Calculated properties

HSE06+D3(BJ) gives a 2D sheet of YbOBr (P4/nmm, #129) (1 layer thick) (remark: 4f levels left out) a computed band gap of 5.92 eV.
As measured, bulk GaSb (phase not stated) has a band gap of 0.68 eV (300 K, thermal band gap). HSE12s gives the GaSb (0001) surface (R-3m, #166) (14.2 Å slab) a computed band gap of 0.00 eV.
HSEsol predicts that Ni3Au2In2 (R-3m) has a computed band gap of 0.00 eV.
PBEsol predicts that the CoCu2Al4 (11-20) surface (R-3m, #166) (5.5 Å slab) has a computed band gap of 0.00 eV.
optB88-vdW gives a 2D sheet of Sn2PtSe6 (P-31m, #162) (1 layer thick) a computed band gap of 1.37 eV.
HISS predicts that the CsSrBiBr6 (11-20) surface (P312, #149) (3.8 Å slab) has a computed band gap of 3.82 eV.
Experimentally, bulk Ga (Cmce) has a band gap of 0 eV (a metal, no gap). PBEsol predicts that the (110) surface of Ga (Cmcm) (13.1 Å film) has a computed band gap of 0.00 eV.
r²SCAN gives Ce2YCd9 (Immm, #71) a computed band gap of 0.00 eV.
r²SCAN predicts that the LaAgCuGe2 (100) surface (I-4m2, #119) (4.3 Å slab) has a computed band gap of 0.00 eV.
HISS gives MgPtPdAl (F-43m, #216) a computed band gap of 0.00 eV.
In the lab, In0.2Ga0.8As (alloy, F-43m) shows a band gap of 1.13 eV (film, 300 K, direct, epitaxial single crystal on (100) GaAs, n = 1e17 to 1e18 cm-3, electroreflectance). r2SCAN+D3(BJ) gives ordered In0.2Ga0.8As (Cm, #8) a computed band gap of 0.62 eV.
HSE06 predicts that the (100) surface of BaAg2SnS2Se2 (C2) (8.2 Å film) has a computed band gap of 2.15 eV.
HSE06 gives the MgGa5 (110) surface (C2/m, #12) (14.7 Å slab) a computed band gap of 0.00 eV.
N12-SX gives a (11-20) film of BaTiF6 (about 7 Å thick, with Cl for the outermost F) a computed band gap of 4.11 eV.
PBEsol gives the ordered In0.5Al0.5As0.5Sb0.5 (100) surface (Pmn21, #31) (6.5 Å slab) a computed band gap of 0.76 eV.
HSE06 gives the Pd8Si2P (110) surface (C2/m, #12) (11.6 Å slab) a computed band gap of 0.00 eV.
HSE06 gives ordered SrS0.25Te0.5Se0.25 (Cmmm, #65) a computed band gap of 2.69 eV.
PBEsol+DMFT predicts that the CoNi2Cu2 (10-10) surface (P-3m1, #164) (8.6 Å slab) has a computed band gap of 0.00 eV.
HSEsol predicts that the ScPtIn2 (001) surface (Cmcm, #63) (11.4 Å slab) has a computed band gap of 0.00 eV.
PBEsol+DMFT predicts that Cr2Co2NiPt3 (Fmmm, #69) has a computed band gap of 0.00 eV.
r²SCAN predicts that the Rb2P2MnS6 (010) surface (P21/c, #14) (18.3 Å slab) has a computed band gap of 2.04 eV.
HSEsol gives the SrAg3Ga2 (100) surface (C2/m, #12) (14.8 Å slab) a computed band gap of 0.00 eV.
PBEsol gives the Hf2NbVN4 (010) surface (Cm, #8) (4.7 Å slab) a computed band gap of 0.00 eV.
Experimentally, Cd0.75Hg0.25Te (alloy, F-43m) has an optical gap of 1.03 eV (film, electrodeposited, annealed at 300 C, optical absorption). HSE06 gives ordered Cd0.75Hg0.25Te (Amm2, #38) a computed band gap of 1.22 eV.
HSEsol predicts that the (010) surface of PdAu6In2 (C2/m) (8.2 Å film) has a computed band gap of 0.00 eV.
HSEsol gives SrMg6Zn4 (P-6m2, #187) a computed band gap of 0.00 eV.
HSE06 predicts that the (001) surface of YCu4P2 (P42/mnm) (7.5 Å film) has a computed band gap of 0.00 eV.
HSEsol predicts that the VPdS2 (11-20) surface (P-6m2, #187) (7.7 Å slab) has a computed band gap of 0.00 eV.
HSE06 predicts that the NiSnSb (0001) surface (R-3m, #166) (14.1 Å slab) has a computed band gap of 0.00 eV.
r2SCAN-L gives PtAg5 (Pm) a computed band gap of 0.00 eV.
SG4 gives AuBiOSe (Cmme, #67) a computed band gap of 0.00 eV.
HISS predicts that V2MoAu (P4/mmm, #123) has a computed band gap of 0.00 eV.